First-principles data

LAK run on GaAl₃O₆ (Cm, monoclinic), substitutional hydrogen on the oxygen site (site 3 of 6), substituted fraction x = 1/24 (remark: doubtful: it includes the strain energy of another functional's geometry) finished: energy of substitution = 7.96 eV
PBE0@PBE run on GaInO₃ (P6₃/mmc, hexagonal), neutral indium antisite on the gallium site, 30-site supercell finished: calculated largest eigenvalue gap in the neighborhood of the Fermi level = 3.639 eV, calculated HOMO-LUMO gap = 3.639 eV; vs lab value: undoped GaInO3 (β-Ga2O3 type, C2/m): band gap = 3.3 eV (approximate)
DFT (PBE) run on ullmannite-type PdSbS (P2₁3, cubic) finished: N(E) within ~0.4 eV of EF = 0.392 states/eV per atom
DFT (PBE) run on PbAs2O6 (P-31m), (11-20) surface, 7.5 Å film finished: calculated energy band gap = 2.89 eV
DFT-LDA run on CaCu5-type Ni₅La finished: magnetic moment per atom = 0.21 μ_B/atom
DFT (PBE) run on AlIn₂Sc₂N₅ (C2/m, monoclinic) finished: electron band mass = 0.52 m₀
DFT (r2SCAN) run on Ir2P (Fm-3m), As substituting for P, 1 in 8 finished: unit-cell edge length a = 5.581 Å, average distance from the dopant site to its 8 nearest neighbors = 2.464 Å, relative change in mean atomic volume = 1.265 %
DFT (PBE) run on zinc-blende ZnSe (F-43m), (110) surface, 12.2 Å film finished: calculated direct band gap = 1.639 eV; vs lab value: bulk ZnSe (cubic, F-43m): band gap = 2.6 eV
HSE03 run on NiLa₂S₄ (I4/mmm, tetragonal) finished: largest local spin magnetic moment μ_spin = 0.641 Bohr magnetons
DFT (PBE) run on In₂MgSb (Cm, monoclinic) finished: N(E) within ~0.4 eV of EF = 0.347 states/eV per atom
rSCAN run on ZnCd₃Se₂Te₂ (010) (Cm, monoclinic), film thickness 11.1 Å finished: calculated energy band gap = 1.63 eV
PET-MAD-S 1.6 (machine-learned potential) run on NbRu3Al2 (P-3m1) finished: c44 = 134.1 GPa
hybrid DFT (HSE06) run on VHfS₄ (Pc, monoclinic) finished: largest local spin magnetic moment μ_spin = 1.375 Bohr magnetons
PBE0@PBE run on orthorhombic GeSe, 2D sheet, 2-layer finished: ionization potential (IP) = 5.06 eV; vs lab value: GeSe (orthorhombic layered, Pnma): ionisation energy = 5.48 eV (XPS)
optB86b-vdW run on Al₂CuNi (110) (P4/mmm, tetragonal), film thickness 8.3 Å finished: N(E) within ~0.2 eV of EF = 0.379 states/eV per atom
DFT (PBEsol) run on Si₂N₂O (110) (Cmc2₁, orthorhombic), film thickness 14.1 Å finished: specific surface energy = 1.93 J/m²